We ran r2SCAN meta-GGA on the (010) surface of BiMgO3 in P21/c and found that its ionization potential is 6.40 eV.

We ran r2SCAN meta-GGA on SrMgGe in Pnma and found that its magnetic moment per atom is 0.00 Bohr magnetons per atom.

When La$_{3}$FeO$_{6}$ in Cmc2$_{1}$ is calculated with a learned potential, quasi-harmonic to first order, on a structure that the potential relaxed and DFT didn't, the α$_{c}$ (300 K, MLIP) is 6.8 ppm/°C.

When NiAs-type BeTe in P6$_{3}$/mmc is calculated with r2SCAN+rVV10, the calculated energy band gap is 0.00 eV. In experiments on BeTe (F-43m), the band gap is 2.8 eV.

When BaPt in P6$_{3}$/mmc is calculated with r2SCAN+rVV10, the average volume per atom is 29.9 Å^3/atom. Measurements on it find a volume of 30.01 Å³/atom (293 K, diffraction).

When Ti$_{2}$Si$_{2}$O$_{7}$ in C2/m is calculated with HSE06 hybrid DFT, the calculated energy band gap is 3.17 eV.

When Li3Tb5Te8 in R-3m is calculated with r2SCAN+rVV10, the mass per unit volume is 6.69 g/cm^3, the energy above the convex hull of competing phases is -5 meV atom⁻¹ and the DOS at the Fermi level is 0.25 per eV per atom.

We ran r2SCAN meta-GGA on Fe$_{9}$Co$_{7}$ in Pm$\bar{3}$m and found that its rigidity modulus is 121 GPa and its E is 304 GPa.

We ran r2SCAN with spin-orbit coupling on WAlSi in P3$_{2}$12 and found that its average spin splitting at the Fermi level (r2SCAN) is 98 meV.

We ran r2SCAN+rVV10 on Tl$_{2}$PdF$_{6}$ in Fm$\bar{3}$m and found that its magnetic moment per atom is 0.00 Bohr magnetons per atom.

We ran r2SCAN meta-GGA on BaSrPtZn in R3m and found that its rigidity modulus is 9 GPa and its E is 23 GPa.

When Sc$_{4}$Ir$_{7}$Ge$_{6}$ in Im$\bar{3}$m is calculated with r2SCAN meta-GGA, the intraband plasma energy at the r2SCAN level is 2.60 eV, the 300 K resistivity of 8-nm-wide square nanowires calculated with the r²SCAN functional is 76.5 μΩ cm, the r2SCAN electron-phonon resistivity at 77 K in the Ziman approximation is 8.24 μΩ cm, the Drude relaxation time at 300 K (r2SCAN) is 13.2 fs, the temperature coefficient of the phonon-limited resistivity at 300 K in r2SCAN is 0.364 % per K and the ratio of the largest to the smallest principal resistivity calculated with r2SCAN is 1.00.

When Hg$_{2}$Cd$_{2}$ZnTe$_{5}$ in I$\bar{4}$m2 is calculated with r2SCAN+rVV10, the rigidity modulus is 15 GPa and the E is 40 GPa.

When HgCdO$_{2}$ in C2/m is calculated with r2SCAN+rVV10, the bulk modulus is 69 GPa.

We ran BSE on r2SCAN on KScH2As2O8 in C2/c and found that its O K-edge linear dichroism is 5.76 Mb and its Bethe-Salpeter exciton binding energy E$_{b}$ of the first O 1s absorption peak is 2.6 eV.

We ran r2SCAN meta-GGA on Nb$_{4}$Ni$_{3}$ in P6/mmm and found that its v$_{F}$ (rms) is 3.75 10⁵ m/s, its ω$_{p}$,a is 3.32 eV, its plasma frequency along the b axis is 3.32 eV and its ω$_{p}$,c is 6.02 eV.

When Te$_{2}$SeO$_{7}$(110) surface in Pmn2$_{1}$ is calculated with r2SCAN+rVV10, the surface energy is 0.45 J/m².

We ran Boltzmann equation in r2SCAN, with Mg's mass set to 65.4 on MgZnTeSe in R3m (temperature: 300, mass of: Mg, mass: 65.4) and found that its average lattice thermal conductivity at 300 K (BTE, r2SCAN) with the atomic mass of one element changed is 11.91 W/m-K, its lattice thermal conductivity along the most conductive direction at 300 K (BTE, r2SCAN, atomic mass of one element changed) is 13.05 W/m-K, its lowest directional κ$_{L}$ at 300 K (r2SCAN, phonon BTE, mass of one element altered) is 9.63 W/m-K, its κ$_{lat}$ anisotropy ratio (max/min) at 300 K from the r2SCAN phonon BTE with mass substitution on a single element is 1.36, its isotopically pure average lattice thermal conductivity at 300 K (r2SCAN, BTE, one element's mass changed) is 12.45 W/m-K and its mean fractional linewidth ⟨Γ/ω⟩ at T = 300 K from the phonon BTE (r2SCAN, one element assigned a different mass) is 0.89 %.

We ran r2SCANh on LiMgBN2 in I-4m2 (remark: without LO-TO splitting) and found that its highest phonon wavenumber at q = 0 (without LO–TO splitting) is 1745 cm^-1.

We ran Boltzmann equation in r2SCAN on Zn$_{2}$SnGeN$_{4}$ in Pmn2$_{1}$ and found that its relative coherence contribution to the lattice thermal conductivity at 300 K (BTE, r2SCAN) is 0.39 %, its highest-to-lowest directional ratio of lattice thermal conductivity κ$_{l}$ at 300 K obtained by solving the BTE with r2SCAN force constants is 1.21, its minimum over directions of the lattice thermal conductivity κ$_{l}$ at 300 K from r2SCAN Boltzmann transport is 39.21 W/m-K, its r2SCAN Boltzmann-equation mean phonon linewidth relative to frequency at 300 K is 0.57 % and its κ$_{l}$,avg at T = 300 K (r²SCAN) is 44.68 W/m-K.

We ran HSE06 hybrid DFT on ZrSnSe4 in Imm2 and found that its average volume per atom is 28.4 Å^3/atom.

We ran HSE06 hybrid DFT on dolomite CaMg(CO$_{3}$)$_{2}$ in R$\bar{3}$ and found that its formation energy is -2.24 eV/atom. In experiments on it, the formation enthalpy is -558.8 kcal/mol (298 K).

We ran r2SCAN meta-GGA on Co$_{3}$NiAlGe$_{3}$ in R3 and found that its bulk modulus is 184 GPa.

When LiMgGe in Pmmn is calculated with r2SCAN meta-GGA, the mass per unit volume is 3.31 g/cm^3, the energy above the convex hull of competing phases is 29 meV atom⁻¹, the atomisation energy per atom is 2.72 eV/atom and the DOS at the Fermi level is 0.14 per eV per atom.

When Hg$_{4}$Se$_{3}$S in Pmn2$_{1}$ is calculated with r2SCAN meta-GGA, the mass per unit volume is 7.76 g/cm^3, the energy above the convex hull of competing phases is 16 meV atom⁻¹, the atomisation energy per atom is 1.79 eV/atom and the DOS at the Fermi level is 0.01 per eV per atom.

When HgCd$_{2}$Te$_{3}$ in Cc is calculated with r2SCAN+rVV10, the mass per unit volume is 6.46 g/cm^3, the energy above the convex hull of competing phases is 4 meV atom⁻¹ and the atomisation energy per atom is 2.21 eV/atom.

We ran r2SCAN meta-GGA on Fe$_{8}$C(211) surface in I4/mmm and found that its work function Φ is 4.02 eV.

When In2MoO6 in P321 is calculated with r2SCAN+rVV10, the rigidity modulus is 60 GPa and the E is 161 GPa.

When Cu$_{2}$GaAlSe$_{2}$S$_{2}$ in C2 is calculated with Boltzmann equation in r2SCAN, the relative coherence contribution to the lattice thermal conductivity at 300 K (BTE, r2SCAN) is 1.58 %, the highest-to-lowest directional ratio of lattice thermal conductivity κ$_{l}$ at 300 K obtained by solving the BTE with r2SCAN force constants is 1.15, the minimum over directions of the lattice thermal conductivity κ$_{l}$ at 300 K from r2SCAN Boltzmann transport is 6.00 W/m-K, the r2SCAN Boltzmann-equation mean phonon linewidth relative to frequency at 300 K is 2.57 % and the κ$_{l}$,avg at T = 300 K (r²SCAN) is 6.4 W/m-K.

When Sb4Se3S3 in Pmc21 is calculated with r2SCAN with independent particles and HSE06's gap, at long wavelengths, the long-wavelength birefringence in the independent-particle approximation is 0.609 and the independent-particle refractive index in the long-wavelength limit is 3.94.

When Sc$_{2}$CoCuSn$_{2}$ in P3m1 is calculated with r2SCAN+rVV10, the largest local moment is 1.50 μ_B, the spontaneous magnetization is 0.00 T, the absolute spin polarisation at the Fermi level is 0.00 % and the energy advantage of parallel spin alignment over the best alternative arrangement is -74 meV per magnetic atom.

When ZrNi$_{3}$Zn$_{9}$ in C2/m is calculated with r2SCAN meta-GGA, the average volume per atom is 13.6 Å^3/atom.